Simulation summary

rock-salt magnesium sulfide(001) surface (space group Fm-3m, cubic), d_slab = 12.9 Å; DFT-PBEsol; surface energy 0.5 J/m^2
mohite (dicopper tin trisulfide); DFT (LDA) (remark: doubtful: it includes the strain energy of another functional's geometry); formation energy per atom -0.4 eV/atom [lab value: formation enthalpy = -263.8 kJ/mol, or -0.4557 eV/atom (powder, measured enthalpy of 2CuS + SnS reaction)]
Mg3Zn2O5(100) surface (space group C2/m, monoclinic), d_slab = 12.8 Å; rigid-ion Morse (force field); surface energy 2.8 J/m^2
Hg3Zn2SeTe4 (space group Cm), (010) surface, 4.5 Å film; DFT (r2SCAN) (remark: doubtful: it includes the strain energy of another functional's geometry); surface energy 0.2 J/m^2